Calculated properties

## tetragonal As2NbO10Ta (P4mm)
PBE results
V/N: 13.4 Å³ per atom

## cubic Ge7Si (P-43m)
PBEsol results
V/N: 22.6 Å³ per atom

## Ti2MnCo (P4/mmm)
PBE results
V/N: 13.1 Å³ per atom

## NiSi2 (Fm-3m)
RPBE results
V/N: 13.7 Å³ per atom
lab value: volume = 13.17 Å³/atom (diffraction)